Calculated properties

DFT-LDA gives ordered Sn₀.₅Ge₀.₁Si₀.₄ (No. 44) ((001) plane strained biaxially by -1%) a strain energy of 1.887 meV/atom and an average in-plane normal stress (+ tensile, − compressive) of -1.092 GPa.
DFT (PBEsol) predicts that Sn₂ZnPb₂Te₅ (No. 99) has an E_f of -0.12 eV atom⁻¹.
PET-OMat-S (machine-learned potential) gives PdPtNi6 (Pmm2) an E_f of 0.00 eV atom⁻¹.
PET-OMat-S (machine-learned potential) predicts that In₂Ag₃Au₃ (No. 187) has a polycrystalline shear modulus in the Voigt-Reuss-Hill approximation of 20.55 GPa, a VRH Young's modulus of 57.23 GPa, an elastic stiffness coefficient c11 of 109.3 GPa, an elastic stiffness coefficient c12 of 78.62 GPa, an elastic stiffness coefficient c13 of 74.32 GPa and an elastic stiffness coefficient c33 of 127.0 GPa.
hybrid DFT (HSE06) predicts that GeSiCSn (No. 31) has a calculated band gap of 0.72 eV.
DFT (r2SCAN) gives ScYO3 (Cm) an E_f of -3.73 eV atom⁻¹.
As measured, AsI3 (R-3) has a volume of 40.19 Å³/atom (diffraction). DFT-LDA predicts that AsI₃ (No. 162) has a mean atomic volume of 34.6 Å³/atom.
GFN1-xTB (tight binding) predicts that ordered PbSe₀.₅Te₀.₅ (No. 99) (-0.5% uniaxial deformation along [001]) has a lowest optical-branch frequency at the BZ center (negative for an imaginary mode) of -29.16 1/cm.
SevenNet-0 (machine-learned potential) gives HfTi₂PbO₆ (No. 123) a mean atomic volume of 11.9 Å³/atom.
r2SCAN+D3(BJ) gives WSeTe (No. 164) a mean atomic volume of 22.9 Å³/atom.
DFT (r2SCAN) gives ordered Ge₀.₁₂₅Si₀.₈₇₅C (No. 156) (+1% uniaxial deformation along [0001]) a mean strain normal to the load axis of -0.079 %.
revPBE predicts that Ni₂Co₃Si₁₀ (No. 71) ((100) plane strained biaxially by -3%) has a calculated band gap of 0.00 eV.
DFT (PBE) predicts that spherocobaltite (CoCO₃) (same cell size and shape as MnCO₃) has a largest on-site spin moment of 2.541 μB.
MEAM (force field) gives MnFeNi2 (Pmmm) (-2% biaxial strain in the (100) plane) a strain energy of 8.856 meV/atom and an average in-plane normal stress (+ tensile, − compressive) of -6.175 GPa.
WC predicts that body-centered cubic Li has a near-Fermi-level density of states (DOS, window half-width ≈ 0.2 eV) of 0.477 states/eV per atom and an avg. Fermi velocity vF of 8.415 10⁵ m/s.
DFT (r2SCAN) gives BaSb₂ (No. 11) ((001) plane strained biaxially by +1.5%) a calculated band gap of 0.00 eV.
DFT-LDA gives Hf4TiWSi2O16 (P-4m2) (remark: doubtful) a near-Fermi-level density of states (DOS, window half-width ≈ 0.4 eV) of 0.250 states/eV per atom.
PET-MAD-S 1.6 (machine-learned potential) predicts that Cu₃NaS₂ (No. 12) has an E_f of -0.53 eV atom⁻¹.
RPBE gives a nanosheet of ordered WS₀.₅Se₁.₅ (remark: doubtful) an ionization energy of 4.90 eV.
SCAN predicts that WO₂F₂ (No. 26) has a calculated direct gap Eg,dir of 3.348 eV.
LAK predicts that ordered Si₀.₅Ge₀.₅ (No. 166) ((0001) plane strained biaxially by -0.75%) has a hole eff. mass (directional harmonic avg.) of 0.154 m0.
DFT (PBEsol) gives AlCoO₃ (No. 148) (pressure: 9 GPa) (remark: doubtful) a hole eff. mass (directional harmonic avg.) of 3.745 m0.
PET-MAD-S 1.6+D3(BJ) (machine-learned potential) gives a sheet of AlGa5Se6 (-0.75% biaxial strain in its plane) a lowest optical-branch frequency at the BZ center (negative for an imaginary mode) of 55.03 1/cm.
DFT (PBE) gives SnSi2 (P-3m1) (on the lattice of GeSi2) a near-Fermi-level density of states (DOS, window half-width ≈ 0.2 eV) of 0.122 states/eV per atom.
DFT-LDA gives Sb₂CoAlO₆ (No. 25) (remark: doubtful: it includes the strain energy of another functional's geometry) an E_f of -1.67 eV atom⁻¹.
DFT (PBEsol) gives ZrSiC₂ (No. 186) (remark: without LO-TO splitting) an ω_max(Γ) of 797 1/cm.
DFT (PBEsol) gives RuPbO₃ (No. 221) an E_f of -0.97 eV atom⁻¹.
DFT (PBE) predicts that α-GeTe (No. 160) (uniaxially strained by +2.4% along [0001], zero transverse strain) has a lowest optical-branch frequency at the BZ center (negative for an imaginary mode) of 123.0 1/cm.
PET-OMat-S (machine-learned potential) gives a nanosheet of TiGePTe₂ (-2% equibiaxial in-plane strain) (remark: without LO-TO splitting) an ω_max(Γ) of 282 1/cm.
DFT (PBE) gives TiWO₄ (No. 65) a lowest optical-branch frequency at the BZ center (negative for an imaginary mode) of 148.8 1/cm.
DFT-LDA predicts that La₂OSe₂ (No. 62) (same cell size and shape as Gd₂OSe₂) has a calculated direct gap Eg,dir of 1.198 eV.
DFT (PBEsol) predicts that HfTiO4 (I41md) (+2.25% biaxial strain in the (001) plane) has a CBM effective mass of 1.26 m0.